Calculated properties

According to DFT (r2SCAN), Ac3Ge in P6_3/mmc, No. 194 has a density of 8.906 g/cm³, a mean distance to the nearest neighbour of 3.439 Å, a lattice constant a of 7.628 Å, a lattice constant c of 5.578 Å and a mean distance from the Ge site to its 12 nearest neighbours of 3.629 Å.
At the HSE06@PBE level, ordered Sn0.75Si0.25O2 in R-3, No. 148 (-3% (10-10) biaxial strain) shows a computed smallest direct gap of 3.030 eV.
According to HSEsol, C in Fd-3m, No. 227 has a computed band gap of 5.3 eV. Experiment gives it a band gap of 5.3 eV (diamond, 298 K).
At the r2SCAN0 level, ordered Sc0.75In0.25N in Cmmm, No. 65 shows a computed band gap of 2.9 eV.
At the rigid-ion Morse (force field) level, Mg3Zn2O5 in R-3m (-4.5% biaxial strain in the (0001) plane, other dimensions held) shows an energy relative to the unstrained cell of 57.70 meV/atom and a mean in-plane stress, positive in tension of -24.63 GPa.
According to DFT-PBE, ordered AlP0.5Sb0.5 in P-4m2, No. 115 (under uniaxial strain of -2.4% in the [100] direction) (remark: without LO-TO splitting) has a highest zone-center phonon of 387 cm⁻¹.
At the DFT-PBE level, a two-dimensional (2D) nanosheet of ordered Cd0.5Hg0.5Br2 (uniaxially strained in-plane by +3.2%, normal to a shortest lattice vector) (remark: doubtful) shows a hole mass (harmonic mean over directions) of 1.018 m_e.
According to AM05, Ba2MgGe2O7 in P-421m has a hole mass (harmonic mean over directions) of 6.809 m_e.
According to rev-vdW-DF2, Mo4S5SeTe2 in P3m1, No. 156 (-3% (0001) biaxial strain) has a strain normal to the (0001) plane of 1.367 %.
According to PET-OMAD-S (machine-learned potential), TaHfPb2O6 in P4/mmm, No. 123 (biaxially strained by +1% in the (001) plane, cell otherwise fixed) has an energy relative to the unstrained cell of 3.588 meV/atom and a mean in-plane stress, positive in tension of 4.146 GPa.
According to DFT (r2SCAN), Sr2HfZrO6 in P4/mmm (remark: doubtful: it includes the strain energy of another functional's geometry) has a formation energy of -3.7 eV per atom.
According to DFT-PBE, SrHfO3 in Cmcm (+1% uniaxial strain along [100]) has a computed smallest direct gap of 3.987 eV. Experimentally, SrHfO3 (Pnma) has a band gap of 6.1 eV (film, spectroscopic ellipsometry).
At the PBE0@PBE level, LiAg3Cl2Br2 in P4mm (+2% uniaxial strain along [100]) shows a computed smallest direct gap of 4.664 eV.
At the DFT-PBE level, MnBaSb2 in I4/mmm, No. 139 (under uniaxial strain of +1.5% in the [110] direction) shows a lattice constant a of 4.497 Å, a lattice constant c of 24.50 Å, a density of 5.845 g/cm³, a mean distance to the nearest neighbour of 3.057 Å, a shortest distance from Mn to its first shell of neighbours of 2.741 Å and a longest distance from Mn to its first shell of neighbours of 2.741 Å. Experimentally, unstrained MnBaSb2 (D023, I4/mmm) has a = 4.53, c = 24.34 Å.
According to DFT-PBE, Ti3HfSi2Ge2 in Pm, No. 6 (under uniaxial strain of -2.4% in the [100] direction) has a volume of 16 Å³ per atom.
According to PBE+D3(BJ), CuSnO2 in P4/nmm has a density of 6.183 g/cm³, a mean distance to the nearest neighbour of 2.024 Å, a lattice constant a of 3.828 Å, a lattice constant c of 7.855 Å and a mean distance from the Cu site to its 4 nearest neighbours of 1.954 Å.